According to GGA-PBEsol, a phosphorus-on-selenium substitution (site 3 of 3) in Cd4Se3Te (Pm) (1 in 12) has a calculated widest gap near the Fermi level of 0.340 eV and a calculated gap between filled and empty levels of 0.000 eV. At the HSE level, Sr2LaAg6 intermetallic (P6/mmm) (remark: doubtful: it includes the strain energy of another functional's geometry) shows an energy of formation of -0.25 eV/atom. According to PET-MAD-S 1.6+D3(BJ) (machine-learned potential), a (10-10)-oriented surface of yttrium scandium nitride (YScN2) (R-3m) (6.7 Å film) has a surface energy of 3.27 J/m2. At the LDA level, beta-cobalt shows a density of states within about 0.4 eV of the Fermi level of 1.302 states/eV per atom, a spin polarisation near the Fermi level of -45.27 % and a largest spin moment on one atom of 1.582 μB. Measurements on Co (cubic close-packed (fcc), nanocrystalline, Fm-3m) find an ordered moment of 1.8 μB (film, 21.6 nm, for Co, 300 K, SQUID magnetometry). At the GGA-PBEsol level, Nb2NiAl3 intermetallic (R-3m) shows a density of states within about 0.4 eV of the Fermi level of 0.634 states/eV per atom. At the GGA-PBEsol level, V3Cr5 intermetallic (Cmmm) shows a density of states within about 0.4 eV of the Fermi level of 0.749 states/eV per atom. According to HSE, neutral cadmium on the tellurium site (site 1 of 5) in Cd5MgSTe5 (P3m1) (36-atom cell) (remark: doubtful) has a net spin moment of the cell of 2 μB. According to TM, Sr4Ir2CoPt intermetallic (Pm) (remark: doubtful: it includes the strain energy of another functional's geometry) has an energy of mixing from Sr2IrPt and Sr2IrCo in the R3m structure of -0.241 meV/atom.